{"formula": "Ti-Nb compound TiNb4", "sg": "Fmmm", "xc": "r2SCAN", "a-axis lattice constant [Å]": 3.301, "lattice parameter b [Å]": 4.566, "c-axis length [Å]": 23.62, "ρ_calc [g/cm^3]": 7.825, "average nearest-neighbor distance [Å]": 2.817, "average bond length from Ti to its 8 closest atoms [Å]": 2.832}
{"formula": "Al3GaSi2O10", "sg": "Pnn2", "xc": "r2SCAN", "a-axis lattice constant [Å]": 7.823, "lattice parameter b [Å]": 7.945, "c-axis length [Å]": 5.623, "ρ_calc [g/cm^3]": 3.486, "average nearest-neighbor distance [Å]": 1.706}
{"formula": "B3N2P", "sg": "I-4m2", "xc": "PBEsol", "a-axis lattice constant [Å]": 2.773, "c-axis length [Å]": 11.86, "ρ_calc [g/cm^3]": 3.329, "average nearest-neighbor distance [Å]": 1.670, "shortest P nearest-neighbour distance [Å]": 1.866, "maximum distance from P to its first-shell neighbors [Å]": 1.866}
{"formula": "CdBe7S5Se3", "sg": "P3m1", "xc": "r2SCAN", "a-axis lattice constant [Å]": 3.590, "c-axis length [Å]": 23.87, "ρ_calc [g/cm^3]": 3.569, "average nearest-neighbor distance [Å]": 2.161}
{"formula": "Ga7P4Sb3", "sg": "R3m", "xc": "r2SCAN", "a-axis lattice constant [Å]": 4.064, "c-axis length [Å]": 69.85, "ρ_calc [g/cm^3]": 4.873, "average nearest-neighbor distance [Å]": 2.430}
{"formula": "Ag2VPO6", "sg": "C2/m", "case": "-2% biaxial strain in the (010) plane", "xc": "r2SCAN", "a-axis lattice constant [Å]": 12.09, "lattice parameter b [Å]": 6.313, "c-axis length [Å]": 6.206, "ρ_calc [g/cm^3]": 5.522, "average nearest-neighbor distance [Å]": 1.708, "shortest V nearest-neighbour distance [Å]": 1.626, "expt.": "Ag2VPO6 (C2/m): a = 12.431, b = 6.298, c = 6.3 Å (single crystal, single-crystal X-ray diffraction, on the paper's own axes)"}
{"formula": "Hf3N4", "sg": "C2/m", "case": "-1.5% biaxial strain in the (001) plane", "xc": "r2SCAN", "a-axis lattice constant [Å]": 10.42, "lattice parameter b [Å]": 3.153, "c-axis length [Å]": 5.676, "ρ_calc [g/cm^3]": 10.92, "average nearest-neighbor distance [Å]": 2.141, "shortest N nearest-neighbour distance [Å]": 2.104, "expt.": "unstrained Hf3N4 (cubic (c-Hf3N4), I-43d): density 13.06 g/cm³"}
{"formula": "In3PAs2", "sg": "I4/mmm", "xc": "r2SCAN", "a-axis lattice constant [Å]": 3.978, "c-axis length [Å]": 16.89, "ρ_calc [g/cm^3]": 6.527, "average nearest-neighbor distance [Å]": 2.778}
{"formula": "4H-SnS2", "case": "-1% equibiaxial strain in (0001)", "xc": "r2SCAN+D3(BJ)", "a-axis lattice constant [Å]": 3.622, "c-axis length [Å]": 11.99, "ρ_calc [g/cm^3]": 4.458, "average nearest-neighbor distance [Å]": 2.559, "shortest S nearest-neighbour distance [Å]": 2.558, "maximum distance from S to its first-shell neighbors [Å]": 2.559, "expt.": "unstrained SnS2 (C27 polytype, P63mc): a = 3.649 Å; unstrained SnS2 (P-3m1): density 4.5 g/cm³ (288 to 298 K)"}
{"formula": "MgAgGaSe3", "sg": "Cm", "xc": "HSE06", "a-axis lattice constant [Å]": 13.81, "lattice parameter b [Å]": 4.084, "c-axis length [Å]": 6.045, "ρ_calc [g/cm^3]": 4.748, "average nearest-neighbor distance [Å]": 2.468, "conventional unit cell angle β [degrees]": 115.8}
{"formula": "W-Mn-Pt compound WMn2Pt", "sg": "P4/mmm", "case": "uniaxial strain ε = +0.8% along [110]", "xc": "PBEsol", "a-axis lattice constant [Å]": 3.814, "c-axis length [Å]": 3.568, "ρ_calc [g/cm^3]": 15.64, "average nearest-neighbor distance [Å]": 2.611, "shortest Mn nearest-neighbour distance [Å]": 2.611, "maximum distance from Mn to its first-shell neighbors [Å]": 2.707}
{"formula": "sodium zinc tin sulfide (Na2ZnSnS4)", "sg": "I-42m", "xc": "r2SCAN", "a-axis lattice constant [Å]": 5.477, "c-axis length [Å]": 13.22, "ρ_calc [g/cm^3]": 3.001, "average nearest-neighbor distance [Å]": 2.458, "average bond length from S to its 4 closest atoms [Å]": 2.553}
{"formula": "stannite-type Cu2ZnGeTe4", "case": "uniaxial strain ε = -4.5% along [110]", "xc": "r2SCAN", "a-axis lattice constant [Å]": 5.896, "c-axis length [Å]": 12.28, "ρ_calc [g/cm^3]": 6.039, "average nearest-neighbor distance [Å]": 2.562, "shortest Ge nearest-neighbour distance [Å]": 2.623, "maximum distance from Ge to its first-shell neighbors [Å]": 2.646, "expt.": "unstrained Cu2ZnGeTe4 (I-42m): a = 5.954 Å (reported as stannite, Cu/Zn disorder likely, X-ray diffraction); unstrained Cu2ZnGeTe4 (stannite, I-42m): density 6.067 g/cm³ (300 K, X-ray)"}
{"formula": "silver indium selenide (AgInSe2)", "sg": "R-3m", "case": "uniaxial strain ε = +0.75% along [1-100]", "xc": "r2SCAN", "a-axis lattice constant [Å]": 3.984, "c-axis length [Å]": 19.84, "ρ_calc [g/cm^3]": 6.986, "average nearest-neighbor distance [Å]": 2.803, "shortest Se nearest-neighbour distance [Å]": 2.782, "maximum distance from Se to its first-shell neighbors [Å]": 2.873, "expt.": "AgInSe2 (α-NaFeO2 type, R-3m): a = 3.947, c = 19.884 Å (300 K, high-pressure phase, metastable at 1 bar); unstrained AgInSe2 (chalcopyrite, I-42d): density 5.81 g/cm³ (X-ray)"}
{"formula": "ordered Sn0.5Ge0.5Se0.75Te0.25", "sg": "Pm", "xc": "r2SCAN+rVV10", "a-axis lattice constant [Å]": 4.713, "lattice parameter b [Å]": 4.026, "c-axis length [Å]": 11.37, "ρ_calc [g/cm^3]": 5.752, "average nearest-neighbor distance [Å]": 2.652, "conventional unit cell angle β [degrees]": 90.05}
{"formula": "barium aluminum niobium oxide (Ba2AlNbO6)", "sg": "Fm-3m", "case": "uniaxial strain ε = -1.2% along [111]", "xc": "r2SCAN", "a-axis lattice constant [Å]": 7.956, "ρ_calc [g/cm^3]": 6.470, "average nearest-neighbor distance [Å]": 2.138, "shortest Al nearest-neighbour distance [Å]": 1.968, "maximum distance from Al to its first-shell neighbors [Å]": 1.968, "average transverse strain [%]": 0.234}